Calculated properties

Q: What does rMS-RPBEl give for strontium gold phosphide (Sr2AuP) (No. 225)?
A: The volume is 27 Å³/atom.

Q: What does DFT (LDA) give for Rh2CoAl3 intermetallic (No. 123)?
A: The volume is 12 Å³/atom.

Q: What does DFT (LDA) give for silver rhodium sulfide (AgRhS2) (No. 166)?
A: The volume is 18 Å³/atom.

Q: What does HSE06+D3 give for Bi2OS2 (No. 129) ((001) plane strained biaxially by +3%)?
A: The volume is 22 Å³/atom.

Task: estimate the r2SCAN+SOC result for Ca2AuZn3 (Cm).
Answer: volume 21 Å³/atom

Task: estimate the HISS result for AuO2Rb5Te (No. 123).
Answer: volume 34 Å³/atom

Q: What does DFT-r2SCAN give for lanthanum yttrium tin oxide (La2Y2Sn2O) (No. 139)?
A: The volume is 27 Å³/atom.

Q: What does DFT-r2SCAN give for barium zirconium lead oxide (Ba4Zr3PbO12) (No. 229) (+1.6% strain applied along the [111] axis)?
A: The volume is 15 Å³/atom.

Task: estimate the DFT-PBEsol result for Y3AlN (Pm-3m).
Answer: volume 21 Å³/atom

As measured, Ba2SnS4 (Pna21) has a volume of 29.54 Å³/atom (diffraction).
Q: What does r2SCAN+SOC give for Ba2SnS4 (Ama2)?
A: The volume is 31 Å³/atom.

Q: What does DFT-PBEsol give for CuBC4N4 (copper(I) tetracyanoborate) (No. 215) ((111) plane strained biaxially by +1.2%)?
A: The volume is 16 Å³/atom.

Q: What does MACE-MPA-0 (machine-learned potential) give for indium gallium nitride (InGa2N3) (No. 119) (-1.5% strain applied along the [001] axis)?
A: The volume is 13 Å³/atom.

Task: estimate the BEEF-vdW result for LaScF6 (Fm-3m).
Answer: volume 21 Å³/atom

Task: estimate the TPSS result for CaGa2B2O7 (R32) (at 2 GPa).
Answer: volume 14 Å³/atom

Q: What does r2SCAN+rVV10 give for ordered Ni2Sn0.5Si0.5O4 (No. 216)?
A: The volume is 10 Å³/atom.

Q: What does r2SCAN+rVV10 give for Cu3ZnAl2 intermetallic (No. 123)?
A: The volume is 13 Å³/atom.

Q: What does DFT-r2SCAN give for ordered FeAl1.5Ga0.5 (No. 5) ((001) plane strained biaxially by -0.5%)?
A: The volume is 12 Å³/atom.

As measured, unstrained MgO (Fm-3m) has a volume of 9.35 Å³/atom (300 K, diffraction).
Task: estimate the MACE-MPA-0 (machine-learned potential) result for h-magnesium monoxide ((11-20) plane strained biaxially by -1.5%).
Answer: volume 11 Å³/atom

In experiments on B2Ba3O12Ti3 (P-62m), the volume is 13.03 Å³/atom (diffraction).
Task: estimate the DFT-r2SCAN result for B2Ba3O12Ti3 (No. 189).
Answer: volume 13 Å³/atom

When Au3Cu (Pm-3m) is measured, the volume is 15.58 Å³/atom (diffraction).
Task: estimate the PET-MAD-S 1.6 (machine-learned potential) result for Au3Cu (Pmm2).
Answer: volume 16 Å³/atom

Task: estimate the SevenNet-l3i5 (machine-learned potential) result for potassium rubidium copper oxide (KRb2CuO2) (No. 139).
Answer: volume 24 Å³/atom

Q: What does DFT-HSE06 give for La2TiNbGe2 (P-4m2)?
A: The volume is 24 Å³/atom.

Task: estimate the MS-B86bl result for GdIr2Ga2 intermetallic (No. 139) (-1% strain applied along the [001] axis).
Answer: volume 18 Å³/atom

Task: estimate the DFT-HSE06 result for scandium hafnium aluminum carbide (Sc2HfAlC) (No. 123).
Answer: volume 18 Å³/atom

Task: estimate the r2SCAN+SOC result for ZnLaPt intermetallic (No. 129).
Answer: volume 22 Å³/atom

Q: What does PET-OMat-S (machine-learned potential) give for tantalum copper silicide (TaCuSi2) (No. 129)?
A: The volume is 14 Å³/atom.

In experiments on In2O3 (R-3c), the volume is 12.61 Å³/atom (diffraction).
Task: estimate the DFT-r2SCAN result for In2O3 (diindium trioxide) (No. 159).
Answer: volume 14 Å³/atom

Task: estimate the PET-OMAD-S (machine-learned potential) result for CdSbP (I212121).
Answer: volume 26 Å³/atom

Task: estimate the DFT-PBEsol result for tantalum molybdenum silicide (TaMoSi) (No. 189).
Answer: volume 15 Å³/atom

When unstrained SiS2 (I-42d) is measured, the volume is 21.34 Å³/atom (diffraction).
Q: What does DFT-r2SCAN give for SiS2 (Pna21) (-0.75% biaxial strain in the (001) plane)?
A: The volume is 22 Å³/atom.

Q: What does DFT-r2SCAN give for AgCu3Al4 (Cmmm)?
A: The volume is 14 Å³/atom.

Task: estimate the PET-MAD-S 1.6 (machine-learned potential) result for ordered In0.75Al0.25P0.5As0.5 (No. 38).
Answer: volume 26 Å³/atom